crystal & symmetry & system & functional & volume per atom [Å^3/atom] & measured \\
\hline
Ba$_3$HfSn$_2$O$_9$ & P$\bar{3}$m1, trigonal & - & SevenNet-l3i5 (machine-learned potential) & 14.7 & - \\
NaAsS$_2$ & C2/c, monoclinic & - & PET-OMat-S (machine-learned potential) & 23.4 & NaAsS2 (P21/c): volume = 23.00 Å³/atom (diffraction) \\
Ga$_2$Al$_3$As$_5$ & Cm, monoclinic & uniaxial strain ∥ [100]: -0.8% & SevenNet-0 (machine-learned potential) & 23.5 & - \\
TaNbV & Imma, orthorhombic & - & LDA & 15.9 & - \\